Simulation summary

[MACE-MPA-0 (machine-learned potential)] orthorhombic LuAlO₃ (LuAP) (Imma, #74): enthalpy of formation = -3.47 eV/atom
[PET-OMat-S (machine-learned potential)] tetragonal MgPt₂In (I4/mmm, #139): enthalpy of formation = -0.67 eV/atom
[RS-DDH] InS (Pnnm), +1% biaxial strain in the (100) plane: calculated energy gap = 2.00 eV [experiment: unstrained InS (orthorhombic, Pnnm): band gap 1.9 eV]
[HSE] trigonal In₆N₃PAs₂ (P31m, #157), at 8 GPa: volume per atom = 19.4 Å3/atom
[LDA (VWN)] orthorhombic Lu₂ZnSb (Amm2, #38): calculated energy gap = 0.00 eV
[HSE12s] cubic KAg₂AlF₆ (Fm-3m, #225): calculated energy gap = 5.09 eV
[HSE] monoclinic SnHf₄O₉ (C2, #5): calculated energy gap = 4.71 eV
[HSE] monoclinic Mg₂Nb₂Se₇ (C2/m, #12): mean first-shell distance at the Se site = 2.619 Å
[r²SCAN] orthorhombic Cs₂PtS₂ (Immm, #71): min. optical phonon freq. at Γ (imag. as negative) = 46.38 cm-1, average ε∞ = 5.243, directionally averaged long-wavelength refractive index = 2.290
[r²SCAN] monoclinic K₃Sc₃Se₂STe₃ (Cm, #8), +1.6% uniaxial strain along [100], other dimensions held: strain energy Es = 1.724 meV atom⁻¹, σ (uniaxial, tension positive) = 1.187 GPa
[r²SCAN+rVV10+SOC] monoclinic SnMoS₄ (Cm, #8): calculated energy gap = 0.00 eV
[OFR2] tetragonal Ca₂ZnSn (P4/mmm, #123): density of states within about 0.2 eV of the Fermi energy = 0.356 states/eV per atom, mean carrier speed at the Fermi energy = 7.290 10⁵ m/s
[r²SCAN] rhombohedral Pb₃Sn₂SeTe₄ (R-3m, #166): density = 7.346 g cm⁻³, mean nearest-neighbor separation = 3.171 Å, lattice constant a = 4.524 Å, c = 55.41 Å, mean distance d_avg of the 6 nearest atoms from the Sn site = 3.185 Å
[GGA-PBEsol] rhombohedral MgZnO₂ (R-3m, #166): volume per atom = 9.5 Å3/atom
[HSE] orthorhombic HfRu₂TiO₈ (Cmmm, #65): calculated energy gap = 0.00 eV
[EAM (force field)] W2TaMo3 (Cmm2) (remark: without LO-TO splitting): highest phonon wavenumber at q = 0 (without LO–TO splitting) = 268 cm-1
[SevenNet-l3i5 (machine-learned potential)] Zr2CuSn (P4/mmm), on the lattice of Ti2CuSn (remark: without LO-TO splitting): highest phonon wavenumber at q = 0 (without LO–TO splitting) = 257 cm-1
[vdW-DF2] BaPt3Ag2 (P6/mmm): density of states within about 0.2 eV of the Fermi energy = 0.354 states/eV per atom
[WC] tetragonal CuGa₃P₂Se₂ (P-4m2, #115): bulk modulus = 76 GPa
[SevenNet-l3i5 (machine-learned potential)] Sr4SSe3 (R-3m): volume per atom = 30.4 Å3/atom
[AK13] orthorhombic Cs₄Au₂BiSb (Amm2, #38): average ε∞ = 5.671, directionally averaged long-wavelength refractive index = 2.381
[rVV10] AlScIn2N4 (Cmmm) (remark: doubtful: it includes the strain energy of another functional's geometry): enthalpy of formation = -0.54 eV/atom
[PET-MAD-S 1.6+D3(BJ) (machine-learned potential)] monoclinic Cd₂Hg₃STe₄ (Cm, #8), -1.6% uniaxial strain along [010]: min. optical phonon freq. at Γ (imag. as negative) = 19.83 cm-1
[HSE] Zn3TaVO8 (Cmc21): enthalpy of formation = -2.11 eV/atom
[DFT-LDA] monoclinic YCo (P2₁/m, #11): density of states within about 0.4 eV of the Fermi energy = 1.177 states/eV per atom
[AM05] trigonal Hf₃Zn₂Ga (P-3m1, #164) (remark: doubtful: it includes the strain energy of another functional's geometry): enthalpy of formation = -0.27 eV/atom
[GGA-PBEsol] tetragonal AuIn₃Sb₂Te₂ (P-4m2, #115): elastic stiffness coefficient c44 = 23.11 GPa, νH = 0.333, polycrystalline longitudinal sound velocity = 3.278 km s⁻¹, transverse acoustic velocity vT in polycrystalline form = 1.639 km s⁻¹, θD from elastic constants = 169.4 K
[r²SCAN] hexagonal ScIrGa (P-6m2, #187): density = 10.17 g cm⁻³, mean nearest-neighbor separation = 2.648 Å, lattice constant a = 4.334 Å, c = 3.079 Å, mean distance d_avg of the 3 nearest atoms from the Ir site = 2.503 Å
[GGA-PBEsol] BaAuSi2P3 (P21/m): enthalpy of formation = -0.50 eV/atom
[HSE] KZn2BO3Cl2 (R32), -0.75% biaxial strain in the (0001) plane: calculated energy gap = 5.49 eV [experiment: unstrained KZn2BO3Cl2 (R32): optical gap 6.42 eV (UV absorption edge)]
[HISS] BiSb3S6 (Cm): calculated energy gap = 1.31 eV
[HSE] hexagonal SrZnSi (P6₃/mmc, #194): calculated energy gap = 0.00 eV